HSE06 hybrid DFT gives RbAlSe2O8 in P-3m1 (at 12 GPa) a theoretical band-gap energy of 5.57 eV. r2SCAN meta-GGA gives Y3NiIn5 in P-62m an enthalpy of formation of -0.61 eV atom⁻¹. DFT (PBEsol) gives K4OBr2 in I4/mmm (+3% uniaxial strain along [110]) (remark: doubtful) a direction-averaged hole mass m$_h$ (harmonic mean) of 1.467 m_e. In experiments on TiS2 (C2/m), the volume is 39.12 Å³/atom (diffraction). vdW-DF2 gives TiS2 in Pa-3 a cell volume per atom of 19.4 A^3/atom.